Computed values

At the PET-OMat-S (machine-learned potential) level, Fe3Mn in #25 (under biaxial strain of -0.8% in the (010) plane) shows an energy relative to the unstrained cell of 2.546 meV/atom and a mean in-plane stress, positive in tension of -5.042 GPa.
At the PBE level, ordered Ta0.75Nb0.25C in #65 (-2% [010] uniaxial strain) shows a longest distance from C to its first shell of neighbours of 2.259 Å and a mean transverse strain of 0.282 %.
At the r2SCAN level, TaNbP2 in Imm2 (+1% uniaxial strain along [010]) shows an energy relative to the unstrained cell of 1.341 meV/atom and a uniaxial stress, positive in tension of 2.729 GPa.
In the lab, unstrained SiO2 (P3221) shows a volume of 12.57 Å³/atom (diffraction). At the r2SCAN level, SiO2 in #179 (+1.5% [0001] uniaxial strain) shows a volume of 18 Å³ per atom.
At the PBE+D3(BJ) level, CdI2-type HfSe2 (+2.4% [11-20]/[0001] shear strain) (remark: doubtful: the gap is so narrow that the bands may be inverted) shows a hole mass (harmonic mean over directions) of 0.334 m_e.
As measured, unstrained SiC (P63mc) has a volume of 10.34 Å³/atom (diffraction). At the PET-OMat-S+D3(BJ) (machine-learned potential) level, wurtzite SiC (under biaxial strain of -1% in the (0001) plane) shows a volume of 10 Å³ per atom.
According to rev-vdW-DF2, SnNbS2Se2 in #156 has a formation energy of -0.7 eV per atom.
According to LDA, HfZrTiN3 in P3m1 has a density of states within about 0.2 eV of the Fermi level of 0.350 states/eV per atom.